First-principles data

In experiments on LaOF (P4/nmm), a = 4.091, c = 5.837 Å (tetragonal, powder, phase in 20% SrO/LaF3 catalyst, XRD). In experiments on LaOF (phase not stated), the density is 6.02 g/cm³.
Q: What does DFT-PBEsol give for tetragonal LaOF?
A: The ρ is 6.123 g/cm^3, the nearest-neighbor distance averaged over all atoms is 2.451 Å, the unit-cell edge length a is 4.040 Å, the unit-cell parameter c is 5.778 Å and the La-site bond length averaged over the 8 nearest neighbours is 2.489 Å.

Task: estimate the DFT-r2SCAN result for RbSeO2F (P2_1/m, no. 11).
Answer: ρ 3.558 g/cm^3, nearest-neighbor distance averaged over all atoms 1.955 Å, unit-cell edge length a 4.647 Å, lattice parameter b 6.211 Å, unit-cell parameter c 7.275 Å and lattice angle β of the conventional cell 106.8 °

Q: What does DFT-r2SCAN give for Ti5Ni3 (Im-3m)?
A: The ρ is 6.158 g/cm^3, the nearest-neighbor distance averaged over all atoms is 2.630 Å, the unit-cell edge length a is 6.074 Å and the Ni-site bond length averaged over the 8 nearest neighbours is 2.630 Å.

Q: What does DFT-PBEsol give for USnO4 (I4_1/amd, no. 141)?
A: The ρ is 7.806 g/cm^3, the nearest-neighbor distance averaged over all atoms is 2.056 Å, the unit-cell edge length a is 6.691 Å, the unit-cell parameter c is 7.995 Å and the Sn-site bond length averaged over the 4 nearest neighbours is 2.237 Å.

Measurements on Cu2SO4 (Fddd) find a density of 3.605 g/cm³.
Task: estimate the r2SCAN+D3(BJ) result for Cu2SO4 (P2/c, no. 13).
Answer: ρ 4.239 g/cm^3, nearest-neighbor distance averaged over all atoms 1.614 Å, unit-cell edge length a 4.776 Å, lattice parameter b 5.056 Å, unit-cell parameter c 8.213 Å and lattice angle β of the conventional cell 118.2 °

Q: What does DFT-PBEsol give for ScMnH5 (C2/c, no. 15)?
A: The ρ is 3.655 g/cm^3, the nearest-neighbor distance averaged over all atoms is 1.658 Å, the unit-cell edge length a is 5.047 Å, the lattice parameter b is 6.285 Å, the unit-cell parameter c is 6.016 Å and the lattice angle β of the conventional cell is 91.54 °.

Q: What does DFT-r2SCAN give for LiNi5 (Cmmm, no. 65)?
A: The ρ is 7.882 g/cm^3, the nearest-neighbor distance averaged over all atoms is 2.442 Å, the unit-cell edge length a is 3.489 Å, the lattice parameter b is 10.47 Å, the unit-cell parameter c is 3.465 Å and the min. NN distance for Ni is 2.434 Å.

Q: What does DFT-r2SCAN give for Mg2TaSe3 (P-3m1, no. 164)?
A: The ρ is 6.693 g/cm^3, the nearest-neighbor distance averaged over all atoms is 2.677 Å, the unit-cell edge length a is 3.645 Å, the unit-cell parameter c is 10.06 Å and the Se-site bond length averaged over the 6 nearest neighbours is 2.691 Å.

Q: What does DFT-HSE06 give for YGaH6 (Fm-3m, no. 225)?
A: The ρ is 2.405 g/cm^3, the nearest-neighbor distance averaged over all atoms is 1.779 Å, the unit-cell edge length a is 7.691 Å and the H-site bond length averaged over the 2 nearest neighbours is 1.923 Å.

Task: estimate the DFT-PBEsol result for Na3PSe4 (Pmn21).
Answer: ρ 2.907 g/cm^3, nearest-neighbor distance averaged over all atoms 2.443 Å, unit-cell edge length a 8.784 Å, lattice parameter b 7.617 Å, unit-cell parameter c 7.099 Å and Na-site bond length averaged over the 6 nearest neighbours 3.292 Å

Q: What does rVV10 give for ReSnS2Se2 (P-3m1, no. 164)?
A: The ρ is 6.489 g/cm^3, the nearest-neighbor distance averaged over all atoms is 2.593 Å, the unit-cell edge length a is 3.669 Å, the unit-cell parameter c is 11.57 Å and the Re-site bond length averaged over the 6 nearest neighbours is 2.578 Å.

Task: estimate the DFT-r2SCAN result for Ge5Te7 (C2/m, no. 12).
Answer: ρ 6.170 g/cm^3, nearest-neighbor distance averaged over all atoms 2.801 Å, unit-cell edge length a 13.69 Å, lattice parameter b 4.034 Å, unit-cell parameter c 12.32 Å and lattice angle β of the conventional cell 96.28 °

Q: What does DFT-r2SCAN give for GeC (P-4m2, no. 115)?
A: The ρ is 5.623 g/cm^3, the nearest-neighbor distance averaged over all atoms is 1.907 Å, the unit-cell edge length a is 3.217 Å, the unit-cell parameter c is 9.661 Å and the Ge-site bond length averaged over the 2 nearest neighbours is 1.964 Å.

Task: estimate the DFT-r2SCAN result for RbCu2Zn2As3 (P-4m2, no. 115).
Answer: ρ 5.648 g/cm^3, nearest-neighbor distance averaged over all atoms 2.600 Å, unit-cell edge length a 4.025 Å, unit-cell parameter c 10.31 Å and Cu-site bond length averaged over the 9 nearest neighbours 2.728 Å

Task: estimate the DFT-r2SCAN result for CrNbZn4 (F-43m, no. 216).
Answer: ρ 7.749 g/cm^3, nearest-neighbor distance averaged over all atoms 2.628 Å, unit-cell edge length a 7.036 Å and Cr-site bond length averaged over the 16 nearest neighbours 2.949 Å

Q: What does DFT-r2SCAN give for MgPd2Ag (Fm-3m)?
A: The ρ is 9.041 g/cm^3, the nearest-neighbor distance averaged over all atoms is 2.740 Å, the unit-cell edge length a is 6.329 Å and the min. NN distance for Pd is 2.740 Å.

Task: estimate the DFT-r2SCAN result for NbCu2Al (Fm-3m, no. 225).
Answer: ρ 7.354 g/cm^3, nearest-neighbor distance averaged over all atoms 2.626 Å, unit-cell edge length a 6.065 Å and Cu-site bond length averaged over the 8 nearest neighbours 2.626 Å

Task: estimate the DFT-PBEsol result for VPd6Au2 (C2/m, no. 12).
Answer: ρ 13.47 g/cm^3, nearest-neighbor distance averaged over all atoms 2.697 Å, unit-cell edge length a 8.709 Å, lattice parameter b 3.922 Å, unit-cell parameter c 8.233 Å and lattice angle β of the conventional cell 108.3 °

Task: estimate the DFT-HSE06 result for Sr2CdZnO2Se2 (P3m1, no. 156).
Answer: ρ 5.124 g/cm^3, nearest-neighbor distance averaged over all atoms 2.261 Å, unit-cell edge length a 4.067 Å, unit-cell parameter c 12.28 Å and Se-site bond length averaged over the 3 nearest neighbours 2.584 Å

Task: estimate the rVV10 result for Te4As3PO2 (Cm, no. 8).
Answer: ρ 5.049 g/cm^3, nearest-neighbor distance averaged over all atoms 2.311 Å, unit-cell edge length a 20.20 Å, lattice parameter b 3.873 Å, unit-cell parameter c 6.953 Å and lattice angle β of the conventional cell 105.2 °

Q: What does DFT-PBEsol give for HfCrIr6 (P4/mmm, no. 123)?
A: The ρ is 20.12 g/cm^3, the nearest-neighbor distance averaged over all atoms is 2.670 Å, the unit-cell edge length a is 3.845 Å, the unit-cell parameter c is 7.723 Å and the Ir-site bond length averaged over the 12 nearest neighbours is 2.723 Å.

Q: What does DFT-r2SCAN give for Cd3GeO4 (P1)?
A: The ρ is 5.932 g/cm^3, the nearest-neighbor distance averaged over all atoms is 1.931 Å, the unit-cell edge length a is 5.201 Å and the unit-cell parameter c is 5.774 Å.

Experiment gives LiGaO2 (orthorhombic, class 2mm, Pna21) a density of 4.19 g/cm³.
Task: estimate the DFT-HSE06 result for LiGaO2 (R-3m, no. 166).
Answer: ρ 4.194 g/cm^3, nearest-neighbor distance averaged over all atoms 1.818 Å, unit-cell edge length a 2.990 Å, unit-cell parameter c 16.68 Å and Li-site bond length averaged over the 2 nearest neighbours 1.755 Å

As measured, BiSCl (Pnma) has a density of 6.04 g/cm³ (298 K, X-ray) and a = 7.75, b = 3.994, c = 9.976 Å (powder X-ray diffraction, on the paper's own axes).
Task: estimate the r2SCAN+D3(BJ) result for demicheleite-(Cl) (BiSCl) (Pnma, no. 62).
Answer: ρ 5.944 g/cm^3, nearest-neighbor distance averaged over all atoms 2.712 Å, unit-cell edge length a 7.807 Å, lattice parameter b 3.989 Å, unit-cell parameter c 9.922 Å and Cl-site bond length averaged over the 2 nearest neighbours 2.908 Å